| crystal | symmetry | case | method | remark | computed band gap [eV] | experiment |
|---|---|---|---|---|---|---|
| ordered Al0.25Ga0.75P0.5As0.5 | Cm, #8 | - | HSE06@PBE | - | 1.99 | - |
| β-CuCNS | R3m | -1.6% uniaxial strain along [11-20] | DSH | - | 4.68 | unstrained CuCNS (beta, hexagonal (rhombohedral), R3m): band gap 3.6 eV (powder, UV-visible absorption) |
| NbSTe | Cm, #8 | - | DFT (LDA) | - | 0.00 | - |
| tetragonal tungsten bronze K2LaNb5O15 | P4/mbm, #127 | - | GW (G0W0@r2SCAN) | - | 3.21 | - |
| indium orthovanadate-V | - | biaxial ε_∥ = +2%, (100) plane | DFT-r2SCAN | - | 1.86 | - |
| CoTi2S4 | C2/m, #12 | - | DFT-HSE06 | - | 0.00 | - |
| BaAl2ZrO6 | R32, #155 | - | QSGW | - | 5.89 | - |
| lutetium(III) fluoride (LuF3) | Pmmn, #59 | constrained to the LaF3 lattice | DFT-r2SCAN | doubtful: it relaxed to a cell whose proportions differ from the given one's by over 8% | 6.42 | - |
| WMo3S2Se6 | P3m1 | - | DFT-HSE06 | - | 1.21 | - |
| Nb2Pd | P4/nmm, #129 | - | vdW-DF2 | - | 0.00 | - |
| IrCo2NiAl4 | R-3m, #166 | - | DFT-HSE06 | - | 0.00 | - |
| AuCu5Sn6 | P-3m1 | - | TPSS | - | 0.00 | - |